| crystal | space group | theory | atomic volume [Å³/atom] | experimental value |
|---|---|---|---|---|
| Th₂Sb₃Se | P4mm, no. 99 | r2SCAN | 28.6 | - |
| InAl3Te4 | Cm | HSEsol | 33.2 | - |
| MoNb | Pm3̄m, no. 221 | r2SCAN | 16.7 | - |
| CaPt3Ge | P4/nmm | r2SCAN+rVV10 | 18.2 | - |
| Rh₆SrSi₄ | P6̄m2, no. 187 | r2SCAN | 14.7 | - |
| Pb₂K₂O₃ | I2₁3, no. 199 | r2SCAN | 21.6 | volume 21.31 Å³/atom (diffraction) |
| fcc Cu | - | r2SCAN | 11.4 | volume 11.81 Å³/atom (diffraction) |
| CaNi3Zn2 | Cmmm | r2SCAN+rVV10 | 14.3 | - |
| K₃AsS₃ | P2₁3, no. 198 | HSE06 | 30.3 | - |
| GaSm₂LiO | P4/mmm, no. 123 | r2SCAN+rVV10 | 18.9 | - |
| Zr2TcIn | P4/mmm | r2SCAN | 19.9 | - |
| ZrMg₄N₄ | P1̄, no. 2 | r2SCAN+rVV10 | 12.7 | - |
| TiCuAgTe₃ | C2/m, no. 12 | r2SCAN+rVV10 | 24.6 | - |
| chalcopyrite MgSiAs2 | I-42d | r2SCAN+rVV10 | 23.1 | - |
| FeNd₃O₆ | Cmc2₁, no. 36 | r2SCAN+U | 15.0 | - |
| In₂TeO₆ | P321, no. 150 | HSE06 | 12.3 | - |